C$_4$H$_4$N$_6$S$_2$ [C2/c, No. 15], at a pressure of 8 GPa; r²SCAN+rVV10; volume per atom 9 Å^3/atom [measured: C4H4N6S2 (C2/c) at ambient pressure: volume 11.82 Å³/atom (293 K, diffraction)]
MnPdSeS$_3$ [Cm, No. 8], fixed MnNiSeS$_3$ cell; rev-vdW-DF2; magnetization M 0.4 μ_B/atom
Co$_4$Cu$_5$Ni [P2/m, No. 10], uniaxially strained by -0.8% along [100]; r²SCAN; volume per atom 11 Å^3/atom
RbKInSb [P$\bar{6}$m2, No. 187]; r²SCAN; enthalpy of formation -0.3 eV atom⁻¹